Calculated properties

With SevenNet-l3i5 (machine-learned potential), we obtain for GaIn2ScO6 in R3 an elastic constant C44 of 63.18 GPa, a Poisson's ratio (Hill average) of 0.327, a longitudinal speed of sound in a polycrystal of 6.486 km/s, a transverse speed of sound in a polycrystal of 3.285 km/s and an elastic Debye temperature of 477.5 K.

Calculations on Co9NbVTi in P4mm with PBE yield a formation energy of -0.2 eV per atom.

With PBE+U, we obtain for MnCsGeO4 in Pna21 a volume of 18 Å³ per atom.

With RPBE, we obtain for InSb (+0.8% uniaxial strain parallel to [111]) an energy relative to the unstrained cell of 0.402 meV/atom and a uniaxial stress, positive in tension of 0.450 GPa.

Calculations on BiTiCa2O6 in Fm-3m with r2SCAN yield a density of states within about 0.2 eV of the Fermi level of 0.180 states/eV per atom.

With vdW-DF-C09, we obtain for W2Se3Te in P-3m1 (remark: doubtful: it includes the strain energy of another functional's geometry) an energy relative to the P3m1 order with 6% unlike pairs of 1.314 meV/atom.

Calculations on Hf2NS in Pmm2 with PBE yield a density of states within about 0.2 eV of the Fermi level of 0.488 states/eV per atom and a mean Fermi velocity of 3.590 10⁵ m/s.

With GFN1-xTB (tight binding), we obtain for AlB7P8 in P-6m2 a volume of 17 Å³ per atom.

Calculations on Ni7Co2Fe3 in Pmmm with MACE-MPA-0 (machine-learned potential) yield a lowest optical phonon at the zone centre (negative if imaginary) of 109.8 cm⁻¹.

Calculations on Co4GeSi3 in P21 (+4.5% shear deformation between [100] and [010]) with GFN1-xTB (tight binding) yield an energy relative to the unstrained cell of 4.836 meV/atom and a shear stress of 2.926 GPa.

Calculations on Al2In3NP4 in R3m with GFN1-xTB (tight binding) (remark: without LO-TO splitting) yield a highest zone-center phonon frequency of 438 cm⁻¹.

Calculations on wurtzite CdO in P63mc ((11-20)-plane biaxial strain: +2%) with PBE+D3 yield an energy relative to the unstrained cell of 3.409 meV/atom and a mean in-plane stress, positive in tension of 1.786 GPa.

Calculations on Mg3SeTe2 in P3m1 with PBEsol yield a density of 3.653 g/cm³, a mean distance to the nearest neighbour of 2.676 Å, a lattice constant a of 4.431 Å, a lattice constant c of 10.88 Å and a mean distance from the Mg site to its 4 nearest neighbours of 2.719 Å.

With PBE+D3(BJ), we obtain for WSSe in P-6m2 a volume of 19 Å³ per atom.

Calculations on TiO2 in P42/mnm (using the SnO2 cell parameters) with r2SCAN yield a shear modulus (Hill average) of 84.73 GPa, a Young's modulus (Hill average) of 200.2 GPa, an elastic constant C11 of 157.8 GPa, an elastic constant C12 of 37.98 GPa and an elastic constant C13 of 87.39 GPa. In experiments on unstrained TiO2 (P42/mnm), the shear modulus is 111.5 GPa (polycrystal, 298 K, density 4250 kg/m3, read from graph) and the C12 is 177 GPa. In experiments on unstrained TiO2 (rutile, P42/mnm), the Young's modulus is 283 GPa (ceramic), the C11 is 271.43 GPa (single crystal, 298 K) and the C13 is 149.6 GPa (single crystal, 298 K, adiabatic).

With PBEsol, we obtain for NaAgO in P4/nmm a formation energy of -0.5 eV per atom.

With GW (G₀W₀@PBEsol), we obtain for Sc2CaSi2 in P4mm a calculated smallest direct gap of 0.989 eV.

Calculations on GaI3O9 in P63 (using the AlI3O9 cell parameters) with r2SCAN yield a calculated smallest direct gap of 3.937 eV. As measured, unstrained GaI3O9 (P63) has an optical gap of 3.94 eV (at an unstated temperature, by optical measurement).

With PET-OMat-S (machine-learned potential), we obtain for NbTa3O10 in Pm (+0.5% uniaxial strain parallel to [001]) an energy relative to the unstrained cell of 0.238 meV/atom and a uniaxial stress, positive in tension of 1.092 GPa.

Calculations on Ni3Fe2Mn in P2/m with r2SCAN (remark: doubtful: it includes the strain energy of another functional's geometry) yield a formation energy of -0.1 eV per atom.

With LDA, we obtain for Ni2Pt3MnCr2 in Cmmm (remark: not the ground state) a density of states within about 0.2 eV of the Fermi level of 1.562 states/eV per atom, a spin polarisation near the Fermi level of 31.53 % and a largest spin moment on one atom of 1.854 μB.

Calculations on Zn2AuPd4Ti in R-3m with PET-MAD-S 1.6 (machine-learned potential) (remark: without LO-TO splitting) yield a highest zone-center phonon frequency of 221 cm⁻¹.

With SevenNet-l3i5 (machine-learned potential), we obtain for MoWC in I-4m2 (remark: without LO-TO splitting) a highest zone-center phonon frequency of 665 cm⁻¹.

With PET-OMat-S (machine-learned potential), we obtain for an isolated sheet of GeSe a lowest optical phonon at the zone centre (negative if imaginary) of 68.58 cm⁻¹.

With PBE, we obtain for Sr2FeCuO6 in Fm-3m (+2.4% uniaxial strain along [111]) a net magnetic moment of 0.3 μB per atom.

With PBE, we obtain for V4BiAgO12 in P-1 (-1.5% uniaxial strain parallel to [010]) a calculated smallest direct gap of 1.538 eV.

With PBE, we obtain for AgLaOS in P3m1 a volume of 22 Å³ per atom. Experiment gives AgLaOS (P4/nmm) a volume of 18.74 Å³/atom (diffraction).

With MACE-MPA-0 (machine-learned potential), we obtain for Zn3STe2 in C222 (+2.4% biaxial strain in the (001) plane) a volume of 27 Å³ per atom.

Calculations on Si5CGe4 in R3m with r2SCAN yield a density of states within about 0.2 eV of the Fermi level of 0.044 states/eV per atom.

With LDA, we obtain for HfSTe in P-6m2 (remark: doubtful: it includes the strain energy of another functional's geometry) a formation energy of -1.0 eV per atom.

Calculations on bct C in I4/mmm with PBEsol yield a lowest optical phonon at the zone centre (negative if imaginary) of 755.4 cm⁻¹.

Calculations on B2AlSb3 in P3m1 with LDA yield a formation energy of 0.4 eV per atom.